Ba2Bi2O5 (P2_1/c); r2SCAN+rVV10, without spin-orbit coupling, averaged at 300 K, over all directions; average effective mass of holes 1.62 m₀
NiPt2Te2 (Ibam); r2SCAN+rVV10; magnetization M 0.00 μB/atom
NbPd2Pt (Pmmn); r²SCAN; magnetization M 0.00 μB/atom
D88 Zr5Si3; r²SCAN; average volume per atom 19.3 Å3/atom [measured: volume 18.71 Å³/atom (diffraction)]
Y3GaS6(021) surface (Cmc2_1); r²SCAN; surface energy 0.61 J/m2
Pt7Sn8RuS8 (P1); r²SCAN; bulk modulus B_0 122 GPa
Nb5Ni4P4 (I4/m); r²SCAN; elongation of the Wulff polyhedron 1.05; equilibrium morphology flatness 1; largest {hkl} Wulff area fraction 25 %; surface energy weighted by Wulff facet area fractions 2.18 J/m2; energy of formation of a 5 nm nanocrystal -0.700 eV atom⁻¹; sphericity of the Wulff shape 0.96
ThGe2 (Cmmm), (101) surface; GGA-PBEsol; surface energy 1.21 J/m2
Ba3MgTaNbO9 (P3m1); r²SCAN; static dielectric constant 32.0
Bi3InTe4 (R-3m); r2SCAN+rVV10; average volume per atom 33.5 Å3/atom
SrV2O5(101) surface (Pmmn); r2SCAN+rVV10; surface energy 1.00 J/m2
Co2ZnSi(102) surface (P4/mmm), no spin; GGA-PBEsol; workfunction 5.08 eV
ScInIrO6 (P321); r²SCAN; density 6.91 g/cc; formation energy ΔE_cp relative to the most competing phases 21 meV per atom; cohesive energy per atom 5.28 eV atom⁻¹
SrNiAl4(010) surface (Cmcm); r²SCAN (remark: on (010), next to Al and Sr); r2SCAN final-state (FS) energy of NH3 split into neighbouring adsorbates -1.41 eV
Li2SnSe3 (Cc); DD-r2SCANH with spin-orbit coupling; computed bandgap 2.69 eV
MnCoGa (I4mm), no spin; r²SCAN; enthalpy of formation 0.20 eV atom⁻¹
V3BO6(111) surface (Pnma); r2SCAN+U; surface energy 1.55 J/m2
LiTi2O4 (P2/m); r2SCAN+U; computed bandgap 0.40 eV
Zr2Ti3Si4(111) surface (P2_1/c); r²SCAN; surface energy 2.37 J/m2
Sc2SiTe (I41/amd); r2SCAN+rVV10; surface energy weighted by Wulff facet area fractions 0.786 J/m2; largest {hkl} Wulff area fraction 45 %; equilibrium morphology flatness 1; elongation of the Wulff polyhedron 1.16; sphericity of the Wulff shape 0.87; energy of formation of a 5 nm nanocrystal -0.876 eV atom⁻¹
6H-perovskite Ba3ZnRu2O9; r²SCAN; average volume per atom 13.7 Å3/atom
Pr2Ni12As7(10-10) surface (P-6); RPBE; E_ad of H using RPBE -0.57 eV; ΔE_ads(CH3) at the RPBE level 0.60 eV; difference in adsorption energy (H minus CH3) calculated with the RPBE functional -1.18 eV
Li2Ga3SbO8 (R-3m); r²SCAN; magnetization M 0.00 μB/atom
half-Heusler ZrCoBi; r2SCAN+rVV10; rigidity modulus 72 GPa; Young's modulus (Y) 184 GPa